EuSnF7 (P21): calculated and measured properties

Volume
- calculated, DFT-PBEsol: 15.72 Å³/atom
- calculated, DFT (r2SCAN): 15.55 Å³/atom
- calculated, SevenNet-l3i5 (machine-learned potential): 16.34 Å³/atom
- measured: 15.08 Å³/atom (293 K, diffraction)